Q: What does GGA-PBEsol give for Cs2SeBr6 (space group Fm-3m) (ε = +2.4% along [111], all other strain components zero)?
A: The lowest optical phonon at the zone centre (negative if imaginary) is 33.74 cm⁻¹, the mean electronic relative permittivity is 4.348, the long-wavelength refractive index (mean over directions) is 2.085 and the birefringence (extraordinary less ordinary index) is -0.036.

Q: What does r²SCAN give for Cd4Se3Te (space group P3m1) (-1.5% uniaxial strain along [0001]) (remark: without LO-TO splitting)?
A: The highest zone-center phonon frequency is 195 cm-1.

Q: What does LDA give for ordered Ta1.5Nb0.5O5 (space group Pm) ((001) plane strained biaxially by +1.6%)?
A: The volume is 14 Å³/atom.

Q: What does PET-OMat-S (machine-learned potential) give for Cu3AsS4 (space group Pmn21) (+1% biaxial strain in the (001) plane)?
A: The volume is 19 Å³/atom.
Measurements on unstrained Cu3AsS4 (Pmn21) find a volume of 18.37 Å³/atom (diffraction).